Calculated properties

## ZrNbN2 (space group P4/mmm), +2.25% shear strain between [110] and [001]
SevenNet-0 (machine-learned potential) results
remark: without LO-TO splitting
ω_max(Γ): 373 cm^-1

## chalcopyrite copper aluminum sulfide (space group I-42d, #122), +1% axial strain in the [001] direction
r2SCAN+D3(BJ) results
remark: without LO-TO splitting
ω_max(Γ): 451 cm^-1
measured: unstrained CuAlS2 (I-42d): highest zone-centre phonon = 446 cm⁻¹ (single crystal, 300 K, Raman scattering)

## MgHgS2 (space group Pmn21)
DFT-r2SCAN results
remark: without LO-TO splitting
ω_max(Γ): 361 cm^-1

## TiSn2Te6 (space group P-31m)
r2SCAN+D3(BJ) results
remark: without LO-TO splitting
ω_max(Γ): 222 cm^-1

## Mo2AlRh (space group Cmmm)
PET-OMat-S (machine-learned potential) results
remark: without LO-TO splitting
ω_max(Γ): 341 cm^-1

## monoclinic Ca2N2H (space group C2/c, #15), in the unit cell of Ba2N2H
DFT-PBEsol results
remark: without LO-TO splitting
ω_max(Γ): 1211 cm^-1

## orthorhombic NiGe (space group Pnma), +1% uniaxial strain along [001]
DFT-HSE06 results
remark: without LO-TO splitting
ω_max(Γ): 275 cm^-1

## trigonal ordered Mg0.5Hg0.5Se0.75Te0.25 (space group P3m1, #156), under biaxial strain of +1% in the (0001) plane
DFT-r2SCAN results
remark: without LO-TO splitting
ω_max(Γ): 303 cm^-1